Si<sub>1</sub>Ge<sub>2</sub>Si<sub>3</sub> slab terminated by Cl on the first face and NC on the opposite face, with +1% strain and 24.5×10¹² holes/cm² by our DFT code (LDA, rigid bands) -> Stark shift of the band gap 145 meV
Tl-doped Cu (dilute limit, +0.4 GPa, 500 °C) by PBEsol barriers and modes in the five-frequency model (remark: positive pressure is hydrostatic tension) -> log₁₀ D<sub>solute</sub> (cm²/s) -13.48
YBi<sub>2</sub>ReO<sub>8</sub> (P-1) by G0W0 from r2SCAN -> quasi-particle gap from single-shot GW 3.83 eV
AlAsO<sub>3</sub> (R-3) by G0W0 from r2SCAN -> quasi-particle gap from single-shot GW 6.48 eV
Si(BO<sub>3</sub>)Cl (Cc) by DD-RSH-CAM -> computed band gap energy E<sub>g</sub> from DD-RSH-CAM 10.53 eV
WSe2: monolayer WSe2 with 3 Si added and 2 Se removed, structure 8e84f4 by our DFT code (PBEsol) -> energy change from the start -1.51 eV
Ni<sub>4</sub>Tl<sub>2</sub>As<sub>3</sub> (R3m) by r2SCAN -> calculated density 9.47 g/cm^3, cohesive energy of the solid 3.60 eV/atom, total density of states (TDOS) at E<sub>F</sub> 0.65 per eV per atom
LaIrGaSn2 (P4/nmm, #129), (112) surface by learned potential, on a structure that it relaxed and DFT didn't -> C adsorption energy from a machine-learned potential (structure relaxed with the same potential) 3.22 eV, CH<sub>3</sub> adsorption energy from relaxation with a machine-learned potential 0.44 eV, ΔE_C* − ΔE_CH<sub>3</sub>* (ML potential, structure optimized with the same potential) 2.78 eV
CaScGe (I4/mmm) by r2SCAN -> calculated density 3.54 g/cm^3, formation energy with respect to competing phases 48 meV/atom, cohesive energy of the solid 4.06 eV/atom, total density of states (TDOS) at E<sub>F</sub> 0.39 per eV per atom
Si(HPO<sub>3</sub>)<sub>2</sub> (P-3) by r2SCAN+rVV10 -> computed band-gap energy 7.03 eV
Ag3Cd2 (P-3m1), (0001) surface by r2SCAN -> WF 4.23 eV
PrNb<sub>6</sub>Sn<sub>6</sub> (P6/mmm) by r2SCAN -> mean atomic volume 21.6 A^3/atom
Ca4SnSe5 (I4) by r2SCAN -> mean atomic volume 26.6 A^3/atom
LiMgPtIn (F-43m), (210) face by r2SCAN+rVV10 -> surface energy 1.31 J m-2
CuGaSe2, doped with 10^16 cm⁻³ Zn and 10^20.7 cm⁻³ Ag, grown at 950 °C with anion share 1 and copper share 1 and 10^0 bar of hydrogen, annealed at 400 °C by HSE (33% exact exchange) defect energies with mass action -> log10 of the compensating charge concentration in cm⁻³ 17.82, solute supersaturation Δμ -0.0952 eV
Sr<sub>2</sub>BN<sub>2</sub>F (Pnma) by r2SCAN -> computed band-gap energy 3.05 eV
2H-AlGaN<sub>2</sub> film 20 microns thick doped at 2.8 x 10^16 cm^-3 by PBE electron-phonon scattering with PBE bands corrected to HSE06, in an energy-diffusion equation -> electron drift velocity v<sub>d</sub> at breakdown 0.823 10⁷ cm/s
CdGe<sub>2</sub>O<sub>5</sub> (P-1) by r2SCAN -> mean atomic volume 11.2 A^3/atom
YCo<sub>2</sub>B<sub>2</sub> (I4/mmm), (001) face, no spin by r2SCAN -> surface energy 2.02 J m-2
La<sub>3</sub>AsS<sub>3</sub> (Pnma) by HSE06 -> computed band-gap energy 0.82 eV
BaMgSbH (P3m1) by HSE06 -> computed direct band gap 2.74 eV
RaZnOTe (Cmcm) by r2SCAN -> high-frequency dielectric constant 5.85, frequency of the softest optical mode at the Brillouin-zone center 30 1/cm, highest optical phonon frequency for q → 0 including the nonanalytic term 561 1/cm
ThGeF<sub>8</sub> (P4/nbm) by r2SCAN+rVV10 -> formation energy per atom -3.45 eV/atom
Hg<sub>2</sub>CdZnS<sub>4</sub> (Pm) by r2SCAN+rVV10 -> formation energy per atom -0.52 eV/atom
BaLaIr4Sn4 (P4mm) by PBE -> calculated density 10.97 g/cm^3, formation energy with respect to competing phases 30 meV/atom, cohesive energy of the solid 5.30 eV/atom, total density of states (TDOS) at E<sub>F</sub> 0.74 per eV per atom
Te<sub>2</sub>I (P4/nmm) by r2SCAN+rVV10 -> mean atomic volume 37.3 A^3/atom; vs measured: Te2I (Pnma): volume = 35.98 Å³/atom (diffraction)
La(SO<sub>4</sub>)Br (R3m) by r2SCAN+D3 -> formation energy per atom -2.23 eV/atom
CF<sub>2</sub>BrI structure by VASP (PBE-MBD) -> crystal lattice energy 36.1 kJ mol⁻¹, molar volume (V<sub>M</sub>) 79.1 cm³/mol
CuInS2, doped with 10^19.5 cm⁻³ Cd, grown at 950 °C with anion share 1 and copper share 1 by our DFT code (r2SCAN) -> log10 of the free hole concentration p in cm⁻³ 21.03, log10 of the compensating charge concentration in cm⁻³ 18.17, solute supersaturation Δμ -0.296 eV
Sc<sub>2</sub>Rh<sub>4</sub>PtB<sub>2</sub>Te (P4/mbm) by PBEsol -> calculated density 10.03 g/cm^3, total density of states (TDOS) at E<sub>F</sub> 0.54 per eV per atom
KNdTe<sub>2</sub> (R-3m), substitutional Sb on the Te site (SbTe) by r2SCAN+rVV10, against HSE06's band edges (remark: 4f levels left out) -> depth ΔE of the deepest defect level from the closer of E<sub>c</sub> and E<sub>v</sub> 0.69 eV, dopant acceptor ionisation energy (E<sub>a</sub> − E<sub>v</sub>) 0.69 eV
Y<sub>3</sub>Rh<sub>2</sub> (R-3), (10-11) face by r2SCAN+rVV10 -> WF 3.13 eV